Crystal  Symmetry  Case  Method  Remark  Result  expt.
WMo5Ir4Pt2  Pmm2, #25  neutral Mo vacancy (V_Mo) (site 1 of 5), 48-atom host supercell, chemical potentials taken from the elemental phases  DFT-HSE06  doubtful: it includes the strain energy of another functional's geometry  ΔEf 3.11 eV  -
B2CS  I-42d, #122  (110) surface plane, film 7.3 angstroms in thickness  DFT (LDA)  -  conduction band minimum below the vacuum level 4.65 eV  -
In3Ga2PSb4  R3m, #160  (11-20) surface plane, film 8.8 angstroms in thickness  mBEEF  -  conduction band minimum below the vacuum level 4.08 eV  -
La3CoAl3Sn2  P31m  neutral Al vacancy, 27-atom cell, from the pure elements  DFT-HSE06  doubtful: it includes the strain energy of another functional's geometry  ΔEf 1.71 eV  -
Ca2Pt3PdSi4  C222, #21  neutral native Pt interstitial (Pt_i), 30-atom simulation cell  TPSS  -  density of states within about 0.4 eV of the Fermi energy 0.413 states/eV per atom  -
cubic Rb2PdI6  -  Ba dopant on a Rb site (Ba_Rb), on 1 of 8 sublattice sites  r2SCAN+rVV10  doubtful  ΔE_sub -2.85 eV  -
NbPd6Cu  P4/mmm, #123  -  DFT-r2SCAN  -  lattice parameter a 3.909 Å; c-axis length 7.721 Å  -
Ag3Zn3In  P63/m  -  MACE-MPA-0 (machine-learned potential)  -  stiffness matrix element C44 21.81 GPa; ν_VRH 0.384; longitudinal sound velocity vl (polycrystalline) 3.381 km s⁻¹; vt (polycrystal) 1.468 km s⁻¹; Debye temperature derived from elastic moduli 191.1 K  -
Pt2NiCu3  C2/m, #12  (100) surface plane, film 15.6 angstroms in thickness  DFT-HSE06  doubtful: it includes the strain energy of another functional's geometry  surface energy σ 1.88 J m-2  -
CaZnGa3  I-4m2, #119  -  DFT-HSE06  -  calculated E_gap 0.00 eV  -
GaS  R-3m, #166  C dopant on a S site (C_S), on 1 of 14 sublattice sites  HSE06+D3(BJ)  -  calculated largest spacing between adjacent energy levels near the Fermi level 1.474 eV; calculated electronic gap between occupied and empty levels 0.839 eV  GaS (3-layer polytype, R-3m): band gap = 2.55 eV (film, room-temperature photoluminescence)
Ba3Sr2Pd  Immm, #71  -  BEEF-vdW  -  density of states within about 0.4 eV of the Fermi energy 1.094 states/eV per atom  -
HfSnS2Te2  P2/m, #10  sheet, 2-layer  HSE06+D3(BJ)  -  density of states within about 0.2 eV of the Fermi energy 0.102 states/eV per atom  -
Co13Ga3  Amm2, #38  Si dopant on a Ga site (Si_Ga) (next to 11 Co and 1 Ga), on 1 of 6 sublattice sites  EV93  -  density of states within about 0.4 eV of the Fermi energy 1.020 states/eV per atom; near-EF spin polarization -63.31 %; net spin magnetisation per cell 35.95 μB; highest spin moment of any atom 1.743 μB  -
Ba2ZnAsBi  P2_1/m, #11  -  DFT-r2SCAN  -  ΔEf -1.04 eV per atom  -
MgZn5S3Te3  P3m1  I substituting for S (next to 4 Zn), 1 in 9  DFT-PBEsol  -  ΔE_sub 1.30 eV  -